Computed values

formula, symmetry, system, theory, remark, result, experimental value
Ti4FeCo3, #139, I4/mmm order with 50% unlike pairs, PBEsol, -, magnetic moment 0.27 μB per atom, -
Ti3Co3GeSi2, P-6, +3% uniaxial strain along [0001], PBEsol, -, "density of states within about 0.2 eV of the Fermi level 0.684 states/eV per atom; energy relative to the unstrained cell 6.758 meV/atom; uniaxial stress, positive in tension 6.090 GPa", -
Mg2AgAu3Hg10, Cm, -, r2SCAN, -, density of states within about 0.4 eV of the Fermi level 0.300 states/eV per atom, -
CsCl-type MgLa, -, -, MS-B86bl, -, formation energy -0.12 eV per atom, formation enthalpy = -5.7 kcal/mol (298 K)
Cu2CdO4, #88, +1.5% biaxial strain in the (001) plane, MACE-MPA-0 (machine-learned potential), -, volume 11.5 Å³ per atom, -
TiPt, #129, -, PBEsol, -, formation energy -0.78 eV per atom, -
InNiSb, #216, -, OFR2, -, formation energy -0.20 eV per atom, -
CoNiAl12, #2, -1.2% uniaxial strain along [001], HSE06, -, density of states within about 0.4 eV of the Fermi level 0.305 states/eV per atom, -
ordered Mg0.25Zn0.75Se0.5Te0.5, #25, -, PBEsol, doubtful, static dielectric constant 10.4, -
SbGaO3, #99, -, TASK, -, hole mass (harmonic mean over directions) 0.590 m_e, -
W4NiGaS8, #216, -, r2SCAN, -, bulk modulus 140 GPa, -
VAu3, #221, -, r2SCAN, -, bulk modulus 131 GPa, -
ZrNi3Ge4, #6, -, vdW-DF2, -, calculated band gap 0.00 eV, -
Li5SbO5, #12, -, HSE06, -, mean distance from the Sb site to its 6 nearest neighbours 1.978 Å, -
Ta2W3, #139, -, r2SCAN, -, density 18.27 g/cm³; mean distance to the nearest neighbour 2.759 Å; lattice constant a 3.209 Å; lattice constant c 16.12 Å; mean distance from the W site to its first shell of neighbours 2.921 Å, -
C6H6INO, #4, -, SevenNet-l3i5+D3(BJ) (machine-learned potential), without LO-TO splitting, highest zone-center phonon 3181 cm⁻¹, -
Ba2UNiO6, #225, -, PBEsol+U, -, magnetic moment 0.20 μB per atom, -
GeTe, #139, -, SCAN+rVV10, -, volume 25.5 Å³ per atom, GeTe (Fm-3m): volume = 26.81 Å³/atom (diffraction)
Sr3CdV4O12, #123, -, r2SCAN, -, largest spin moment on one atom 0.740 μB, -
UFeS3, #63, -, r2SCAN, doubtful: it relaxed to a cell whose proportions differ from the given one's by over 8%, formation energy -1.30 eV per atom, -
Ca3Ag2Ga, #123, +2% biaxial strain in the (100) plane, LDA, -, calculated band gap 0.00 eV, -
V2Ga3Si, #43, -, r2SCAN, -, formation energy -0.10 eV per atom, -
Mg3YTe4, #65, -, HSE06, -, density of states within about 0.2 eV of the Fermi level 0.291 states/eV per atom, -
SnSi2O6, #21, at 5 GPa, SCAN, -, calculated band gap 3.96 eV, -
ordered Hf0.5Zr0.5Zn6In, #139, -, r2SCAN, -, density of states within about 0.4 eV of the Fermi level 0.404 states/eV per atom; shear modulus (Hill average) 29.17 GPa; Young's modulus (Hill average) 78.56 GPa; elastic constant C11 164.1 GPa; elastic constant C12 33.06 GPa; elastic constant C13 69.93 GPa, -
Au2SiSTe2, #107, -, OFR2, doubtful, density of states within about 0.2 eV of the Fermi level 0.448 states/eV per atom, -
Ni2Pd4Au3In3, P3m1, -, r2SCAN, -, density 12.61 g/cm³; mean distance to the nearest neighbour 2.664 Å; lattice constant a 4.472 Å; lattice constant c 11.24 Å; mean distance from the Au site to its first shell of neighbours 2.924 Å, -
BaLuTe2H, #123, -, DD-PBE0, -, calculated smallest direct gap 1.508 eV, -
Al2Mo5, #166, -, EAM (force field), -, shear modulus (Hill average) 73.73 GPa; Young's modulus (Hill average) 193.1 GPa; elastic constant C11 270.0 GPa; elastic constant C12 119.5 GPa; elastic constant C13 117.1 GPa; elastic constant C33 270.4 GPa, -
Nb3VPt4Si4, #6, -, PET-OMat-S (machine-learned potential), -, shear modulus (Hill average) 85.63 GPa; Young's modulus (Hill average) 225.9 GPa; Poisson's ratio (Hill average) 0.319; longitudinal speed of sound in a polycrystal 5.373 km/s; transverse speed of sound in a polycrystal 2.768 km/s; elastic Debye temperature 373.1 K, -
SnGe4C, #8, -1.5% uniaxial strain along [001], MS0, -, calculated band gap 0.00 eV, -
HfW3Se5Te3, #156, -, TM, -, density of states within about 0.4 eV of the Fermi level 0.515 states/eV per atom, -